Ir2ScAgO6 (R3)
functional: r2SCAN meta-GGA
E_form: -1.4 eV atom⁻¹

MnHf10Sb5 (I422)
functional: r2SCAN meta-GGA
calculated electronic band gap: 0.0 eV

VMnSiO5 (Cc)
functional: HSE06 hybrid DFT
maximum local moment m_max: 4.14 μB
saturation magnetic polarisation J_s: 0.00 T
magnetic energy difference ΔE = E_other − E_FM (lowest-energy other order): -45 meV per magnetic atom

BiInHfSe (Cmm2)
functional: r²SCAN+rVV10
crystal density: 9.65 g/cm^3
E_hull (compound itself excluded from the hull): 46 meV per atom
cohesive energy E_c: 4.31 eV atom⁻¹
density of states at the Fermi level: 0.22 per eV per atom

Fe3Sr2O6Te (I4/mmm)
functional: HSE06 hybrid DFT
calculated direct gap E_g^dir: 2.54 eV
calculated SOC-corrected band gap: 2.17 eV
crystal density: 3.93 g/cm^3

V6Cu2O15 (C2/m)
functional: r2SCAN meta-GGA
E_form: -2.3 eV atom⁻¹

Ga8Co3Cr (P4/mmm)
functional: r2SCAN meta-GGA
remark: the magnetic order is undecided
maximum local moment m_max: 2.76 μB
saturation magnetic polarisation J_s: 0.25 T
unsigned degree of spin polarisation at E_F: 3 %
magnetic energy difference ΔE = E_other − E_FM (lowest-energy other order): 0.3 meV per magnetic atom

K3Ni2SbO6 (C2/m)
functional: r²SCAN+rVV10
maximum local moment m_max: 1.65 μB
saturation magnetic polarisation J_s: 0.00 T
magnetic energy difference ΔE = E_other − E_FM (lowest-energy other order): -2 meV per magnetic atom

ZnV2Si3 (P1)
functional: r2SCAN meta-GGA
calculated electronic band gap: 0.0 eV

NaSbBrF3 (R32)
functional: derived from diffusion Monte Carlo on cohesion (with LDA's fixed nodes) and from the RPA on formation and cohesion (on r²SCAN's orbitals)
cohesive-energy deficit in the random-phase approximation (RPA): 0.15 eV atom⁻¹

MoMn2O6 (P-1)
functional: r²SCAN+U
maximum local moment m_max: 3.29 μB
saturation magnetic polarisation J_s: 0.00 T
magnetic energy difference ΔE = E_other − E_FM (lowest-energy other order): -24 meV per magnetic atom

Fe21Cd2Mg7O39N (Cm)
functional: r2SCAN meta-GGA
crystal density: 4.80 g/cm^3
cohesive energy E_c: 5.08 eV atom⁻¹

Rb10MnGa9O24H4 (P1)
functional: HSE06 hybrid DFT
calculated direct gap E_g^dir: 1.91 eV
calculated SOC-corrected band gap: 1.90 eV

MgBe8P6 (P2/c)
functional: r2SCAN meta-GGA
crystal density: 2.30 g/cm^3
E_hull (compound itself excluded from the hull): 12 meV per atom
cohesive energy E_c: 3.90 eV atom⁻¹

Cu2MoO5 (I41/a)
functional: r²SCAN+U
E_form: -1.3 eV atom⁻¹

Y2LaP3 (P-3m1)
functional: r²SCAN+rVV10
E_form: -1.8 eV atom⁻¹

HfAl2N3 (P3m1)
functional: r2SCAN meta-GGA
remark: the magnetic order is undecided
net spin moment: 0.0 μB per atom

monoclinic strontium carbide
functional: r2SCAN meta-GGA
net spin moment: 0.0 μB per atom

silica (I-42d)
functional: r2SCAN meta-GGA
volume per atom: 15 Å³ per atom
measured: SiO2 (P3121): volume 12.62 Å³/atom (diffraction)

Au2Mn3Th (P6/mmm)
functional: DFT-LDA
spin-spiral rotation angle per unit length (generalized Bloch theorem): 0 ° per nm

MgAlNbWN4 (P3m1)
functional: r2SCAN meta-GGA
volume per atom: 10 Å³ per atom

IrNiBaRbO6 (R-3m)
functional: HSE06 hybrid DFT
net spin moment: 0.0 μB per atom

FeWBr3Cl3 (Cc)
functional: r²SCAN+U+rVV10
maximum local moment m_max: 3.60 μB
saturation magnetic polarisation J_s: 0.00 T
magnetic energy difference ΔE = E_other − E_FM (lowest-energy other order): -9 meV per magnetic atom

gold monosulfide (C2/m), NM calculation
functional: r²SCAN+rVV10
E_form: -0.1 eV atom⁻¹